Compound & Symmetry & System & Functional & Remark & Result & measured \\
\hline
Ga5AlAs4Sb2 & Pmm2 & Si substituting for Ga (site 2 of 5), 1 in 10 & DFT-HSE06 & - & theoretical widest gap near the Fermi level 0.708 eV; theoretical gap between filled and empty levels 0.000 eV & - \\
(100) Zn₂NBr surface & Pna2₁ & 6.2 Å thick film & HISS+SOC & - & ionization potential 6.68 eV & - \\
AlGeTe₃ & Cmc2₁ & - & vdW-DF2 & doubtful: it includes the strain energy of another functional's geometry & formation energy -0.17 eV/atom & - \\
trirutile Ta₂VO₆ & - & Re_Ta defect, site fraction 1/8 & DFT-r2SCAN & not the ground state; doubtful: the run may have ended in a false, metastable or unconverged electronic or spin state & net spin moment of the cell 12 μB; largest spin moment on one atom 2.157 μB & - \\
(100) Mn₂Fe₅Al surface & I4/mmm & 5.8 Å thick film & HISS & - & magnetic moment 2.72 μB/atom & - \\
hexagonal terbium sesquioxide & - & - & DFT-PBEsol & - & volume 13.4 Å³/atom & Tb2O3 (C2/m): volume = 14.19 Å³/atom (diffraction) \\
AgNiTe₂ & R3̄m & - & DFT (LDA) & - & density of states within about 0.4 eV of the Fermi level 0.571 states/eV per atom & - \\
(111) Zr₃Sn surface & Pm3̄m & 10.2 Å thick film & DFT-HSE06 & - & theoretical band gap 0.00 eV & bulk Zr3Sn (A15, Pm-3n): band gap = 0 eV (a metal, no gap) \\
CsUAuTe3 & Cmcm & - & DFT-PBEsol & - & lattice constant a 4.319 Å; lattice constant b 16.91 Å; lattice constant c 11.14 Å; density 7.761 g/cm³; mean distance to the nearest neighbour 2.953 Å; shortest distance between two atoms 2.722 Å & - \\
(112̄0) Cs₄KH₅ surface & R3̄m & 6.5 Å thick film & DFT-r2SCAN & - & theoretical band gap 2.35 eV & - \\
TiRuRhAl & F4̄3m & Si_Al defect, site fraction 1/8 & DFT-HSE06 & - & density of states within about 0.4 eV of the Fermi level 0.262 states/eV per atom & - \\
CaMo₂O₄ & Cmcm & Va_Ca⁰ defect, supercell size: 42 atoms & DFT-PBEsol & - & density of states within about 0.4 eV of the Fermi level 0.286 states/eV per atom & - \\